optPBE-vdW run on ZnCo2Si (P4/mmm) (remark: doubtful: it includes the strain energy of another functional's geometry) finished: formation energy = -0.28 eV/atom
HSE06 run on InLaSr (P63/mmc), (11-20) surface, 11.2 Å film (remark: doubtful: the k-mesh, or the interpolation on it, may be too coarse) finished: work function = 3.25 eV
r2SCAN+D3(BJ)-ATM run on Cu2Y2Mg (P4/mbm) finished: density of states within about 0.4 eV of the Fermi level = 0.819 states/eV per atom
SG4 run on ZrRhZnIn (F-43m), (110) surface, 9.1 Å film (remark: doubtful: it includes the strain energy of another functional's geometry) finished: surface energy = 1.63 J/m2
OFR2 run on CoLa2Ba2Te2O12 (R-3) finished: net magnetic moment = 0.16 μB/atom; vs experiment: saturation moment per atom 0.1105 μB (powder, in a saturating field, 1.3 K, pulsed-field magnetisation)
SevenNet-l3i5 (machine-learned potential) run on Al3CuCo (R3m) finished: shear modulus (Hill average) = 34.08 GPa, Young's modulus (Hill average) = 92.07 GPa, elastic constant C11 = 156.8 GPa, elastic constant C12 = 91.41 GPa, elastic constant C13 = 73.07 GPa, elastic constant C33 = 142.2 GPa
PBEsol run on Na2NiVF7 (Imma), neutral F vacancy (next to 1 V), 44-atom cell (remark: not the ground state; doubtful: the moment doesn't fit the electron count, so bands are partly filled on this k-mesh) finished: net spin moment of the cell = 16.37 μB, largest spin moment on one atom = 1.857 μB
PET-OMat-S (machine-learned potential) run on Hf4CuZn (P4/mcc), (101) surface, 5.9 Å film finished: surface energy = 1.67 J/m2
PBEsol run on GaAgMg2Se4 (I-42m) finished: static dielectric constant = 9.0
MACE-MPA-0 (machine-learned potential) run on GaIn3Sc2N6 (P3m1), magnesium on the indium site (Mg_In) (site 1 of 3), 1 in 9 finished: substitution energy = -2.57 eV
PBEsol run on SrGeP2O8 (C2/c), neutral P vacancy, 48-atom cell finished: net spin moment of the cell = 1 μB, largest spin moment on one atom = 0.309 μB
rev-vdW-DF2 run on Hg3ZnTe4 (Amm2), As substituting for Te (next to 3 Hg and 1 Zn), 6.25% As finished: theoretical gap between filled and empty levels = 0.000 eV
LDA run on orthorhombic SiS2 (Ibam), iridium on the silicon site (Ir_Si), 1 in 16 finished: net spin moment of the cell = 1 μB, largest spin moment on one atom = 0.400 μB
AM05 run on TaIr7 (Fm-3m), neutral C interstitial, 32-atom cell, Ta-rich (remark: doubtful: it includes the strain energy of another functional's geometry) finished: formation energy = 1.80 eV
HSE06+D3(BJ) run on TaSe2 (P-6m2), niobium on the tantalum site (Nb_Ta) (site 1 of 3), 1 in 12 finished: density of states within about 0.4 eV of the Fermi level = 0.556 states/eV per atom
r²SCAN run on Al2Co3Ti5 (P4/mmm), (110) surface, 8.1 Å film (remark: doubtful: two programs disagree under PBEsol) finished: net magnetic moment = 0.29 μB/atom
PBEsol run on SnGa2Ca (P4/mmm) finished: theoretical band gap = 0.00 eV
HSE06 run on In6NP5 (P3m1), As substituting for N, 1 in 4 finished: substitution energy = -2.41 eV
r2SCAN+SOC run on PdIrLa4Te2 (P2/m), neutral missing iridium atom (V_Ir), 32-atom cell, from the pure elements (remark: doubtful: it includes the strain energy of another functional's geometry) finished: formation energy = 1.87 eV
r²SCAN run on corundum-type Ti2O3 (R-3c) finished: density of states within about 0.4 eV of the Fermi level = 0.544 states/eV per atom
PBEsol run on NbTaCu6Se8 (I-4m2), antimony on the selenium site (Sb_Se) (next to 3 Cu and 1 Ta), 1 in 16 finished: substitution energy = 1.94 eV
r²SCAN run on NbMoN (P3m1), neutral Nb vacancy, 27-atom cell finished: density of states within about 0.4 eV of the Fermi level = 0.474 states/eV per atom
TASK run on Hg2As3Br (C2/c), (010) surface, 9.3 Å film finished: work function = 5.36 eV
LDA run on Zn4CdSeS3Te (C2) finished: mean electron effective mass = 0.10 m_e
PET-OMat-S (machine-learned potential) run on Si4Sn3Ge (P-43m) finished: bulk modulus = 56 GPa
HSE06 run on MgCs2I4 (I4/mmm), neutral missing iodine atom (V_I) (next to 2 Mg), 35-atom cell, from the pure elements (remark: doubtful: it includes the strain energy of another functional's geometry) finished: formation energy = 3.26 eV
HSE06 run on Hf2CuGa (Fm-3m), (110) surface, 9.2 Å film (remark: doubtful: it includes the strain energy of another functional's geometry) finished: surface energy = 1.85 J/m2
HSE12 run on BiAs3S6 (P21/m), sheet, 1 layer finished: theoretical band gap = 1.66 eV
r²SCAN run on GaCd2AgO4 (I-42m) finished: formation energy = -1.26 eV/atom
LDA run on CrTi2Te4 (C2/m), (110) surface, 10.8 Å film finished: density of states within about 0.2 eV of the Fermi level = 0.713 states/eV per atom, spin polarisation near the Fermi level = 17.92 %, largest spin moment on one atom = 3.395 μB
r²SCAN run on MoNbTa2B4 (Amm2), neutral hydrogen in an interstitial position (H_i), 24-atom cell (remark: doubtful: two programs disagree under PBEsol) finished: reflectance at 589 nm = 53.51 %, extinction coefficient at 589 nm = 3.130, extinction coefficient at 193 nm = 2.389
r²SCAN run on CaCoPdGe2 (I-4m2), (100) surface, 4.1 Å film finished: density of states within about 0.2 eV of the Fermi level = 0.710 states/eV per atom, spin polarisation near the Fermi level = -15.43 %, largest spin moment on one atom = 1.537 μB